When InB3N4 (space group No. 215) is calculated with rSCAN, the heat of formation is -0.3 eV/atom.
We ran DFT-PBE on LaScO3 (lanthanum scandate) (space group No. 10) and found that its hole effective mass (harmonic mean over directions) is 1.545 mₑ.
When Si3C2Ge (space group P3m1) is calculated with PET-OMat-S (machine-learned potential), the C44 is 43.56 GPa, the VRH Poisson's ratio is 0.324, the Vickers hardness predicted by an empirical model is 8.031 GPa, the polycrystalline longitudinal elastic wave velocity vl is 7.332 km/s, the transverse sound velocity vt of the polycrystalline aggregate is 3.740 km/s and the Debye characteristic temperature from elastic data is 528.3 K.
When CdZn2Se3 (space group P3m1) (P3m1 order with 17% unlike pairs) is calculated with mBJ, the theoretical Eg is 2.1 eV.
We ran DFT-r2SCAN on Ga2CS (space group P3m1) and found that its hole effective mass (harmonic mean over directions) is 0.351 mₑ.
Measurements on unstrained AlAs (F-43m) find a band gap of 2.16 eV. When zinc blende aluminum arsenide (space group No. 216) (ε_biax = +1.6% in the (110) plane) is calculated with GW (G₀W₀@PBEsol), the theoretical Eg is 1.9 eV.
When cubic perovskite cesium lead iodide is calculated with HSEsol, the theoretical Eg is 1.9 eV.
When InGaSe2 (space group No. 160) (P = 6 GPa) is calculated with DFT (LDA), the lowest optical phonon frequency at Γ (imaginary shown as negative) is 52.26 cm^-1.
We ran DFT-r2SCAN on Mg4PBr5 (space group No. 189) (remark: without LO-TO splitting) and found that its top zone-centre optical mode is 386 cm^-1.
In the lab, Mg3Bi2 (P-3m1) shows a = 4.666, c = 7.401 Å (D5_2 (La2O3 type)) and a density of 5.945 g/cm³ (298 K). We ran DFT-PBE on alpha-Mg3Bi2 (space group P-3m1) and found that its lattice parameter a is 4.714 Å, its cell length c is 7.419 Å, its density is 5.709 g cm⁻³ and its mean nearest-neighbour distance is 2.992 Å.
We ran HSE06@PBE on Li2ZrMoO6 (space group No. 148) and found that its theoretical Eg^dir is 4.257 eV.
Measurements on Sn (alpha-Sn, diamond structure, Fd-3m) find a highest zone-centre phonon of 197 cm⁻¹ (film, Raman spectroscopy). When α-tin (ε_biax = +0.75% in the (001) plane) is calculated with DFT-r2SCAN (remark: without LO-TO splitting), the top zone-centre optical mode is 187 cm^-1.
When KAgBrI (space group No. 160) is calculated with DFT-PBE, the cell volume per atom is 34 A^3/atom.
In experiments on unstrained SrO (Fm-3m), the band gap is 5.8 eV. We ran DFT-PBEsol on rock salt strontium oxide (-1% axial strain in the [001] direction) and found that its theoretical Eg is 3.1 eV.
When InGa2Sb3 (space group No. 44) (ε_biax = -1% in the (001) plane) is calculated with PBE+D3(BJ), the energy relative to the unstrained structure is 1.406 meV per atom and the average in-plane stress (tensile positive) is -0.724 GPa.
Experimentally, InP (Fm-3m) has a bulk modulus of 130 GPa (6-coordinate, high-pressure phase). When NaCl-type indium phosphide is calculated with DFT-PBEsol, the B0 is 86 GPa.
We ran MACE-MPA-0 (machine-learned potential) on Ti3Ta2Co4Cu (space group No. 99) (remark: doubtful: it relaxed to a cell whose proportions differ from the given one's by over 8%) and found that its lowest optical phonon frequency at Γ (imaginary shown as negative) is 46.18 cm^-1.
We ran r2SCAN+D3(BJ) on Sb2PI (space group No. 156) (P = 1.5 GPa) and found that its cell volume per atom is 27 A^3/atom.
When zinc blende SiGe is calculated with DFT-r2SCAN (remark: doubtful: it includes the strain energy of another functional's geometry), the ΔE relative to R3 is -8.63 meV per atom.
We ran MACE-MPA-0 (machine-learned potential) on K2NiF4-type Ba2RuO4 (+2% axial strain in the [100] direction) and found that its energy relative to the unstrained structure is 1.743 meV per atom and its uniaxial stress (tension positive) is 1.742 GPa.
Measurements on Ag (Fm-3m) find a volume of 17.06 Å³/atom (diffraction). We ran DFT-r2SCAN on Ag (space group Fm-3m) and found that its cell volume per atom is 17 A^3/atom.
When GeHfO3 (space group No. 87) is calculated with SevenNet-0 (machine-learned potential), the cell volume per atom is 17 A^3/atom.
When a two-dimensional structure of SnCdSe2 (uniaxially strained by +1.5% along a shortest lattice vector) is calculated with DFT-r2SCAN, the hole effective mass (harmonic mean over directions) is 0.681 mₑ, the energy relative to the unstrained structure is 0.930 meV per atom and the uniaxial stress as force per unit width (positive for tension) is 0.411 N/m.
Experimentally, Mo0.5W0.5Se2 (monolayer, P63/mmc) has an optical gap of 1.57 eV (monolayer, 300 K, photoluminescence). When WMoSe4 (space group No. 51) (ε_biax = -1% in the (100) plane) is calculated with vdW-DF-cx, the theoretical Eg is 0.8 eV.